Calculated properties

In experiments on K2MoO4 (C2/m), the volume is 18.21 Å³/atom (diffraction).
Task: estimate the r²SCAN result for potassium molybdate(VI) (C2/m).
Answer: average volume per atom 18.1 Å³/atom

Q: What does r²SCAN give for HoNi5Si2 (Immm) (remark: 4f levels left out)?
A: The calculated band gap is 0.00 eV.

Q: What does LDA give for TiAl3-type Ga3Ta(101) surface?
A: The specific surface energy is 1.52 J/m^2.

Q: What does r²SCAN give for a neutral vacant O site (Va_O) in melilite-type Be2Dy2GeO7 (O-rich conditions)?
A: The E_form is 4.35 eV.